Calculated properties

Ga2NP (R3m) by PBEsol (remark: doubtful: the result may have an error that comes from the set-up or the analysis) => Ga-site bond distance averaged over the first neighbor shell 2.063 Å
LaLuO3 (P21/m) by PBEsol => smallest first-neighbour distance of oxygen 2.161 Å, longest O–X distance (X = first-shell neighbor) 2.453 Å
TiNbN2 (P4/mmm) by MACE-MPA-0 (machine-learned potential) => V/N 10 Å³/atom
geikielite (MgTiO3) (R-3), at 2.5 GPa by PBE => V/N 11 Å³/atom [measured: MgTiO3 (R-3) at ambient pressure: volume = 10.25 Å³/atom (diffraction)]
ordered PbSe0.5Te0.5 (P-4m2) by PBE => V/N 45 Å³/atom
L12 Ni3Si, cell parameters taken from Ni3Ge by PBE => magnetic moment per atom 0.0 μB per atom
ordered ZnS0.25Se0.25Te0.5 (P4/mmm) by RPBE => average DOS within approximately ±0.2 eV of the Fermi level 0.308 states/eV per atom
wurtzite InSb by AM05 => V/N 35 Å³/atom [measured: InSb (F-43m): volume = 33.85 Å³/atom (diffraction)]
ordered AlSe0.5S0.5 (P3m1) by PBE+D3(BJ) => V/N 23 Å³/atom
YInS2Cl2, sheet by PBEsol (remark: doubtful) => direction-averaged hole mass m_h (harmonic mean) 3.098 m_e
Hf2ZrNbO8 (I-42m) by MACE-MPA-0 (machine-learned potential) => C11 405.8 GPa, C12 144.0 GPa, C13 102.4 GPa, C33 320.3 GPa, C44 2.00 GPa
ordered Hf0.5Zr0.5O2 (P-4m2) by PBE (remark: doubtful) => ε_s 138 [measured: Hf0.5Zr0.5O2 (alloy): static permittivity = 61 (10 nm film, 1 kHz, zero bias, oxygen-deficient (0.1 s ozone dose), mixed orthorhombic/tetragonal, small-signal capacitance)]
PtRuNi2Si4 (Pm) by r2SCAN => average DOS within approximately ±0.2 eV of the Fermi level 0.310 states/eV per atom
Hg2ZnSeTe2 (Imm2) by Stillinger-Weber (force field) => V/N 30 Å³/atom
In2NAs (Pmn21), (001) in-plane biaxial strain of +3.6% by PW91 (remark: doubtful) => strain-induced change in total energy 21.23 meV atom⁻¹
rutile WO2 by HSE06 => calculated band gap E_g 0.0 eV
ordered Hf0.25Zr0.75S2 (P-4m2) by PBE => lowest zone-center optical phonon frequency (negative if imaginary) -69.73 1/cm
BaSrHgAs2 (P3m1), uniaxially strained by +3% along [1-100] by PBEsol => V/N 30 Å³/atom
Sr2Cu3O5 (Immm) by PBEsol => V/N 12 Å³/atom
TaNiSi2 (I4/mmm) by PBE => calculated band gap E_g 0.0 eV
ZrNi3 (Pm-3m) by PBEsol => V/N 13 Å³/atom [measured: ZrNi3 (P63/mmc): volume = 13.27 Å³/atom (diffraction)]
CrNbS2Se2 (P3m1), cell parameters taken from CrVS2Se2 by rev-vdW-DF2 (remark: doubtful) => average DOS within approximately ±0.2 eV of the Fermi level 0.533 states/eV per atom
WSe2, sheet by rev-vdW-DF2 => lowest zone-center optical phonon frequency (negative if imaginary) 170.0 1/cm
ordered ZnS0.5Te0.5 (Cm) by r2SCAN => V/N 24 Å³/atom